DFT results

the lithium thallium gallium fluoride LiTl2GaF6 [P-3m1, trigonal] was studied in DFT-LDA, where its mean electron effective mass equals 0.57 m_e. Within HSE, the vanadium niobium oxide VNbO4 [Pmma, orthorhombic] (remark: doubtful) is found to have a calculated widest gap near the Fermi level of 1.293 eV. Within r²SCAN, Ti2CrCo [P4/mmm] is found to have a formation energy of -0.10 eV/atom. Within GGA-PBEsol, a (110) thin film of Ca-Y-Zn compound Ca2YZn3 (roughly 8 Å in thickness, outermost Ca sites occupied by Mg) is found to have a work function of 3.65 eV. TiHf2NbO8 [Cmmm] was studied in r²SCAN, where its largest spin moment on one atom equals 0.696 μB. Zn substituting for Al in Al2O3 [Pbcn] (1 in 16) was studied in r²SCAN, where its net spin moment of the cell equals 1 μB and its largest spin moment on one atom equals 0.210 μB. the Mn-Co compound MnCo3 [R-3m, rhombohedral] was studied in GGA-PBEsol (remark: doubtful; without LO-TO splitting), where its highest zone-center phonon frequency equals 305 cm-1. Hf2ZrPd9 [P4/mmm] was studied in optB88-vdW (remark: doubtful: the average over energy may be far from the value at the Fermi level itself, and can even change the other way), where its density of states within about 0.4 eV of the Fermi level equals 0.677 states/eV per atom. Zn substituting for Ir in IrO2 [Pa-3] (1 in 16) was studied in GGA-PBEsol, where its density of states within about 0.4 eV of the Fermi level equals 0.582 states/eV per atom. Within GGA-PBEsol, a neutral Mg_{Zn} center (next to 1 Se and 3 Te) in MgZn3SeTe3 [Cm, monoclinic] (relative to the pure elements, supercell of 32 atoms) is found to have a formation energy of -0.86 eV. The (0001) surface plane of Pu-Ta-Rh compound Pu2TaRh9 [P-3m1, trigonal] (slab thickness = 13.6 Å) was studied in DFT-LDA, where its work function equals 4.29 eV. the yttrium scandium oxide YScO4 [Cm, monoclinic] was studied in HSE, where its calculated band gap equals 5.37 eV. Within vdW-DF2, Cd substituting for Pd in Au2PdSn [I-4m2] (1 in 8) (remark: doubtful) is found to have a density of states within about 0.4 eV of the Fermi level of 0.408 states/eV per atom. A Fe_{Sn} center in tin disulfide (SnS2) [Fd-3m, cubic] (6.25% Fe substitution) was studied in GGA-PBEsol, where its calculated gap between filled and empty levels equals 0.000 eV. Cd2HgSSe2 [I-4m2, tetragonal] was studied in r²SCAN, where its formation energy equals -0.59 eV/atom. Within GGA-PBEsol, the (010) surface plane of Cu-Ni-Sn compound Cu2Ni3Sn2 [Cm, monoclinic] (slab thickness = 3.9 Å) is found to have a work function of 4.53 eV. The (0001) surface plane of ordered W0.6Mo0.4 [R-3m, rhombohedral] (slab thickness = 4.5 Å) was studied in MS-PBEl, where its calculated band gap equals 0.00 eV. A Ta_{Zr} center (site 1 of 2) in Zr2Pt2Se7Te [P3m1, trigonal] (1 of 6 replaced) was studied in OFR2, where its density of states within about 0.4 eV of the Fermi level equals 0.261 states/eV per atom. Within GGA-PBEsol, CaYAuGe [F-43m] (remark: without LO-TO splitting) is found to have a highest zone-center phonon frequency of 198 cm-1. Within PBEsol0, a Mn_{Li} center (3-fold site) in Li2TiTeO6 [R3, rhombohedral] (1 of 8 replaced) (remark: doubtful: the moment doesn't fit the electron count, so bands are partly filled on this k-mesh) is found to have a calculated widest gap near the Fermi level of 2.378 eV, a calculated gap between filled and empty levels of 0.000 eV, a net spin moment of the cell of 4.75 μB and a largest spin moment on one atom of 4.532 μB. When undoped Li2TiTeO6 (Pnn2) is measured, the band gap is 3.67 eV. Within WC, the (001) surface plane of rocksalt yttrium monoselenide [Fm-3m, cubic] (slab thickness = 14.2 Å) is found to have a density of states within about 0.2 eV of the Fermi level of 0.444 states/eV per atom. Within HSE, a neutral V_{Ta} center (next to 6 P) in TaNb2AsP2 [Imm2, orthorhombic] (48-atom supercell) is found to have a calculated gap between filled and empty levels of 0.000 eV. the Hf-Ti-In compound HfTi5In6 [Immm, orthorhombic] was studied in SevenNet-l3i5 (machine-learned potential), where its shear modulus (Hill average) equals 25.07 GPa, its Young's modulus (Hill average) equals 69.33 GPa, its Poisson's ratio (Hill average) equals 0.383, its longitudinal speed of sound in a polycrystal equals 4.118 km/s, its transverse speed of sound in a polycrystal equals 1.796 km/s and its elastic Debye temperature equals 223.6 K. Within HISS, the (100) surface plane of Sr-Ni compound Sr2Ni3 [Immm, orthorhombic] (slab thickness = 6.3 Å) is found to have a calculated band gap of 0.00 eV. The (10-11) surface plane of magnesium lanthanum arsenide Mg2LaAs2 [P-3m1, trigonal] (slab thickness = 10.0 Å) was studied in r²SCAN, where its surface energy equals 1.05 J/m2. Within B3LYP+SOC, a Si_{Sn} center in strontium stannate (SrSnO3) [Imma, orthorhombic] (8.33% Si substitution) is found to have a calculated widest gap near the Fermi level of 3.317 eV and a calculated gap between filled and empty levels of 3.317 eV. Measurements on undoped SrSnO3 (Pnma) find a band gap of 4.1 eV. Within GGA-PBEsol, a Zn_{Ga} center in perovskite YGaO3 [Pnma, orthorhombic] (1 of 8 replaced) is found to have a substitution energy of 2.99 eV. Within r2SCAN+D3(BJ), a neutral Se vacancy (site 2 of 2) in Sc6PtP2Se3 [P-1] (36-atom cell) is found to have a density of states within about 0.4 eV of the Fermi level of 0.523 states/eV per atom. A freestanding sheet of ordered HfS1.5Se0.5 was studied in HSE, where its ionization energy equals 6.71 eV. Within PET-OMat-S (machine-learned potential), a neutral Vac_{Te} center (site 1 of 4) in hafnium zirconium vanadium telluride HfZr2VTe8 [P2/m, monoclinic] (relative to the pure elements, supercell of 24 atoms) (remark: doubtful: it includes the strain energy of another functional's geometry) is found to have a formation energy of 1.52 eV. The (010) surface of Cs2PdSb2 [Cmcm] (15.1 Å film) was studied in r²SCAN, where its surface energy equals 0.16 J/m2. the Co-Pt-Ni compound CoPtNi3 [I4mm, tetragonal] was studied in TM (remark: doubtful: it includes the strain energy of another functional's geometry), where its formation energy equals 0.01 eV/atom.